Computed values

PET-MAD-S 1.6 (machine-learned potential) predicts that ZrHfN₂ [P4/mmm] has a G_Hill of 129.3 GPa, a Hill-averaged Young's modulus of 323.9 GPa, an elastic constant C11 of 379.8 GPa, an elastic constant C12 of 199.1 GPa, an elastic constant C13 of 75.80 GPa and an elastic constant C33 of 504.4 GPa.

PBE predicts that In₂ScYN₄ [Pmm2] has a static relative permittivity of 66.2.

rev-vdW-DF2 gives TlInH2O2 [Amm2] a volume of 15.6 Å³/atom.

revPBE predicts that SnCu₂Ag [F4̄3m] has a volume of 16.9 Å³/atom.

MACE-MPA-0 (machine-learned potential) predicts that ZnCdMg₂O₄ [R3̄m] has a compression modulus of 146 GPa.

SevenNet-0 (machine-learned potential) gives Ag₂FBr [Amm2] (remark: doubtful: it relaxed to a cell whose proportions differ from the given one's by over 8%) a volume of 20.5 Å³/atom.

LDA predicts that L10 CuAu [P4/mmm] ((001)-plane biaxial strain: -1%) has a volume of 13.7 Å³/atom. Measurements on unstrained CuAu (P4/mmm) find a volume of 14.39 Å³/atom (diffraction).

PBEsol gives SnSi₂Ge₃ [Cc] a volume of 23.6 Å³/atom.

RPBE gives AgGaTe2 [R-3m] (remark: doubtful: it includes the strain energy of another functional's geometry) a ΔH_f of -0.06 eV/atom. Experiment gives AgGaTe2 (I-42d) a formation enthalpy of -119.6 kJ/mol (298 K, EMF).

PET-OMAD-S (machine-learned potential) predicts that Li₃Au [Pm3̄m] has a volume of 15.3 Å³/atom. Experimentally, Li3Au (Fm-3m) has a volume of 15.64 Å³/atom (diffraction).

LDA predicts that fcc nickel has a volume of 10.0 Å³/atom. Experiment gives Ni (Fm-3m) a volume of 10.94 Å³/atom (293 K, diffraction).

SevenNet-l3i5 (machine-learned potential) gives SnMg₄SiO₈ [P3m1] a volume of 11.7 Å³/atom.

rev-vdW-DF2 predicts that beta-bismuth(I) iodide has a computed direct band gap of 0.685 eV. In the lab, it shows a band gap of 0.12 eV (at 316 K, by angle-resolved photoemission, on a single crystal).

LDA predicts that Zr₃Hf₃C₂N₂ [Pm] ((010)-plane biaxial strain: +0.8%) has a unit-cell edge length a of 5.663 Å, a cell parameter along the b axis of 3.221 Å, a c lattice constant of 8.055 Å, a mass density of 10.04 g/cc, a nearest-neighbor distance averaged over all atoms of 2.235 Å and a shortest N–neighbor distance in the first coordination shell of 2.204 Å.

PBEsol predicts that B1 rubidium fluoride ((110)-plane biaxial strain: -3%) has an electron effective mass m* of 0.47 m_e.

HSE06@PBE predicts that alpha-lithium aluminium oxide [R3̄m] (+0.5% uniaxial deformation along [0001]) has a computed direct band gap of 8.371 eV.

SCAN gives AlNaTe₂ [I4/mcm] (+4.5% uniaxial deformation along [100]) a computed band gap of 1.80 eV.

optB88-vdW predicts that PbRbI₂Br [P4/mmm] (at p = 4 GPa) has a computed direct band gap of 0.683 eV.

PBE gives HfTiO₄ (hafnium titanate) [Pmn2₁] a ΔH_f of -3.19 eV/atom. In experiments on HfTiO4 (orthorhombic alpha-PbO2 type, disordered, Pbcn), the formation enthalpy is -2034 kJ/mol, or -3.513 eV/atom (powder, 298 K, oxide-melt solution calorimetry with tabulated oxide enthalpies).

PBEsol predicts that TiIr3O8 [C2/m] has a shortest O–neighbor distance in the first coordination shell of 1.955 Å and a longest O–X distance (X = first-shell neighbor) of 2.016 Å.

MACE-MPA-0 (machine-learned potential) gives Sn₂Cu₃V₃ [P6̄m2] (remark: without LO-TO splitting) a top zone-centre optical mode of 220 cm⁻¹.

TPSS gives InAl2N2As [P3m1] a ΔH_f of -0.33 eV/atom.

PBEsol gives PbMg₄SiO₈ [F4̄3m] ((111) in-plane biaxial strain of +3%, no out-of-plane cell relaxation) an electron effective mass m* of 0.22 m_e.

WC gives WVO₅ [I4mm] a DOS within ~0.2 eV of E_F of 0.301 states/eV per atom.